crystal, symmetry, functional, remark, result, experiment
alpha-MoMnO4, C2/m, DFT-HSE06, -, maximum local magnetic moment 4.20 μ_B; magnetic polarization J 0.00 T; energetic preference for ferromagnetism over the lowest-lying alternative ordering -5 meV per magnetic atom, -
MnTi2S6, P-3m1, r²SCAN+rVV10, the magnetic order is undecided, maximum local magnetic moment 3.04 μ_B; magnetic polarization J 0.21 T; energetic preference for ferromagnetism over the lowest-lying alternative ordering 0.0 meV per magnetic atom, -
CrB2, R-3m, DFT-r2SCAN, the magnetic order is undecided, maximum local magnetic moment 0.27 μ_B; magnetic polarization J 0.00 T; Fermi-level spin polarization magnitude 0.00 %; energetic preference for ferromagnetism over the lowest-lying alternative ordering -1 meV per magnetic atom, "CrB2 (hexagonal C32 (AlB2-type), P6/mmm): ordered moment = 0.5 μB (single crystal, for Cr, neutron scattering)"
K5C3N6, Im-3m, DFT-r2SCAN, -, maximum local magnetic moment 0.08 μ_B; magnetic polarization J 0.05 T; Fermi-level spin polarization magnitude 100 %; energetic preference for ferromagnetism over the lowest-lying alternative ordering 11 meV per magnetic atom, -
Co2Mn5, R-3m, DFT-r2SCAN, -, maximum local magnetic moment 3.48 μ_B; magnetic polarization J 0.00 T; Fermi-level spin polarization magnitude 0.00 %, -
CoHoGe, Pnma, DFT-r2SCAN, 4f moments left out, maximum local magnetic moment 1.28 μ_B; magnetic polarization J 0.00 T; Fermi-level spin polarization magnitude 0.00 %; energetic preference for ferromagnetism over the lowest-lying alternative ordering -65 meV per magnetic atom, "saturation moment per atom = 2.833 μB (polycrystal, 5 K, SQUID magnetization at 5 T)"
TaTi, P21/m, DFT-r2SCAN, -, maximum local magnetic moment 0.32 μ_B; magnetic polarization J 0.01 T; Fermi-level spin polarization magnitude 7 %, -
Ti5Ba2O9, P4/mmm, r²SCAN+rVV10, the magnetic order is undecided, maximum local magnetic moment 0.33 μ_B; magnetic polarization J 0.02 T; Fermi-level spin polarization magnitude 35 %; energetic preference for ferromagnetism over the lowest-lying alternative ordering -3 meV per magnetic atom, -
Magnéli phase V6O11, -, r²SCAN+rVV10, -, maximum local magnetic moment 1.24 μ_B; magnetic polarization J 0.55 T; Fermi-level spin polarization magnitude 100 %; energetic preference for ferromagnetism over the lowest-lying alternative ordering 13 meV per magnetic atom, -
SrMgMnP2O8, P-1, r²SCAN+U, -, maximum local magnetic moment 4.14 μ_B; magnetic polarization J 0.00 T; energetic preference for ferromagnetism over the lowest-lying alternative ordering -6 meV per magnetic atom, -
V4CrFe3O16, C2, r²SCAN+U, -, maximum local magnetic moment 3.94 μ_B; magnetic polarization J 0.00 T; energetic preference for ferromagnetism over the lowest-lying alternative ordering -14 meV per magnetic atom, -
Fe8CoZn3O16, P-4m2, r²SCAN+U, -, maximum local magnetic moment 4.01 μ_B; magnetic polarization J 0.00 T; energetic preference for ferromagnetism over the lowest-lying alternative ordering -35 meV per magnetic atom, -